[MACE-MPA-0 (machine-learned potential)] Pb2InNbO6 in P4/mmm: lowest optical phonon at the zone centre (negative if imaginary) = -224.3 cm⁻¹
[r2SCAN] wurtzite CdS in P63mc, +6.75% shear strain between [0001] and [1-100]: lowest optical phonon at the zone centre (negative if imaginary) = 41.78 cm⁻¹
[PBEsol] hcp elemental ruthenium, under an applied pressure of 4 GPa: lowest optical phonon at the zone centre (negative if imaginary) = 199.5 cm⁻¹
[rev-vdW-DF2] r-BN in R3m: lowest optical phonon at the zone centre (negative if imaginary) = 741.0 cm⁻¹
[MACE-MPA-0 (machine-learned potential)] SrNbO2Se in P4/mmm: lowest optical phonon at the zone centre (negative if imaginary) = -120.2 cm⁻¹
[LDA] cesium dichloroiodate in R-3m: lowest optical phonon at the zone centre (negative if imaginary) = 53.69 cm⁻¹, mean electronic relative permittivity = 3.888, long-wavelength refractive index (mean over directions) = 1.972, birefringence (extraordinary less ordinary index) = 0.507 [experimental value: refractive index = 1.611 (at 589 nm, in the basal plane, grain immersion in white light)]
[PBEsol] Mg3Sb2P4 in P-43m, (001) in-plane biaxial strain of +2.4%: lowest optical phonon at the zone centre (negative if imaginary) = 78.45 cm⁻¹
[MACE-MPA-0 (machine-learned potential)] Ti2HgCd in Fm-3m: lowest optical phonon at the zone centre (negative if imaginary) = 88.60 cm⁻¹